DFT results

| crystal | space group | case | functional | remark | result | experiment |
|---|---|---|---|---|---|---|
| SnSi2O6 | C2/c | - | HSE06@PBE | - | calculated Eg (direct) 5.218 eV | - |
| Cd3BeS3Se | P3m1 | - | GGA-PBEsol | - | density ρ 4.763 g cm⁻³; average nearest-neighbour interatomic distance 2.397 angstrom; cell length a 3.964 angstrom; c 13.36 angstrom; mean bond length between the Be site and its 4 nearest neighbours 2.316 angstrom | - |
| monoclinic Fe2CoNi intermetallic | #10 | biaxial ε∥ = -2.4%, (100) plane | EAM (force field) | - | strain-induced change in total energy 14.77 meV per atom; average in-plane stress (σxx + σyy)/2 (tensile > 0) -8.990 GPa | - |
| murdochite-type MnNi6O8 | - | - | PBE+U | - | cell length a 8.403 angstrom | a = 8.306 Å (cubic, powder X-ray diffraction) |
| monoclinic scandium orthoaluminate | #8 | uniaxial [100] strain of -0.8% | r²SCAN | - | V/N 11 Å³ per atom | unstrained ScAlO3 (Pnma): volume = 9.30 Å³/atom (283 K, diffraction) |
| orthorhombic LiGeNbO5 | #62 | - | GGA-PBE | - | V/N 13 Å³ per atom | volume = 12.18 Å³/atom (diffraction) |
| trigonal ordered Sn0.25Ge0.25Si0.5O2 | #143 | biaxial ε∥ = +2.4%, (0001) plane | rigid-ion Morse (force field) | - | V/N 21 Å³ per atom | - |
| tetragonal PbLi2GeS4 | #82 | biaxial ε∥ = -1%, (001) plane | GGA-PBEsol | - | cell length a 5.701 angstrom; c 11.61 angstrom; density ρ 3.715 g cm⁻³; average nearest-neighbour interatomic distance 2.367 angstrom; smallest first-neighbour distance of lithium 2.433 angstrom; longest Li–neighbour distance in the first coordination sphere 2.535 angstrom | unstrained PbLi2GeS4 (tetragonal, I-42m): density = 4.244 g/cm³ (173 K, calculated from X-ray cell) |
| GaAl2P2Sb | Imm2 | - | GGA-PBEsol | without LO-TO splitting | maximum zone-center phonon frequency (no LO-TO splitting) 413 cm^-1 | - |
| Be4ReGa | F-43m | - | GGA-PBEsol | - | electronic DOS in a window of about ±0.2 eV centered on the Fermi energy 0.538 states/eV per atom | - |
| trigonal magnesium zinc sulfide Mg2ZnS3 | #164 | - | HSE06 | - | calculated Eg (direct) 3.232 eV | - |
| cubic Cu2AuIn intermetallic | #216 | - | GGA-PBEsol | - | cell length a 6.255 angstrom; density ρ 11.91 g cm⁻³; average nearest-neighbour interatomic distance 2.709 angstrom; smallest first-neighbour distance of indium 2.709 angstrom; longest In–neighbour distance in the first coordination sphere 2.709 angstrom | - |